Simulation summary

HSE06 hybrid DFT gives Mg2Pb3S4Se in No. 44 a calculated Eg^dir of 1.356 eV.
GW (G0W0 from r2SCAN) predicts that C2H18ZnN2O12S2 in P-1 (at 1 GPa) has a calculated Eg^dir of 8.741 eV.
sX-LDA gives Rb2LaBiS4 in No. 10 a calculated Eg^dir of 2.505 eV.
DD-r2SCANH gives CH4N2Se in No. 18 (1 GPa) a calculated Eg^dir of 5.380 eV.
GW (G0W0 from PBE) gives BaPbTi2O6 in No. 25 a calculated Eg^dir of 4.113 eV.
GW (G0W0 from PBEsol) gives ordered In0.6Al0.4P in No. 160 ((11-20)-plane biaxial strain: -1%) a calculated Eg^dir of 1.859 eV. As measured, In0.6Al0.4P (alloy, P63mc) has a band gap of 2.23 eV (nanostructure, 300 K, photoluminescence).
HSE06 hybrid DFT predicts that Zn4Si3GeO12 in No. 2 has a calculated Eg^dir of 5.296 eV.
HSE06 hybrid DFT gives Cs3K2AgSb2 in No. 166 ((10-10)-plane biaxial strain: -3.6%) a calculated Eg^dir of 2.001 eV, an energy relative to the unstrained structure of 12.26 meV atom⁻¹ and an average of the two in-plane principal stresses (tension taken as positive) of -1.348 GPa.
HSE06+D3(BJ) predicts that C26H10F4S4 in No. 14 has a calculated Eg^dir of 2.848 eV and a reciprocal of the direction-averaged inverse hole effective mass of 5.147 m_e.
DFT (PBEsol) gives RbCdCO3F in No. 187 (in the unit cell of KCdCO3F) a calculated Eg^dir of 1.860 eV. Measurements on unstrained RbCdCO3F (P-6m2) find an optical gap of 5.05 eV (powder, diffuse reflectance).
HSE06 hybrid DFT gives wurtz-stannite MgCu2SiSe4 (biaxially strained by +4.5% in the (010) plane, cell otherwise fixed) a calculated Eg^dir of 1.763 eV.
HSE06 hybrid DFT gives MgGa2SnN4 in No. 25 a calculated Eg^dir of 1.721 eV.
HSE06+D3 predicts that auric chloride in No. 14 (2 GPa) has a calculated Eg^dir of 2.525 eV.
DFT-LDA gives C5H6N4O in No. 4 a calculated Eg^dir of 2.145 eV.
SCC-DFTB+LJ (tight binding) predicts that n-butane (C4H10) (biaxially strained by -3.6% in the (001) plane, cell otherwise fixed) has a calculated Eg^dir of 12.94 eV.
GW (G0W0 from HSE06) gives La2TaNbO8 in No. 5 ((100)-plane biaxial strain: -1.6%) a calculated Eg^dir of 6.094 eV.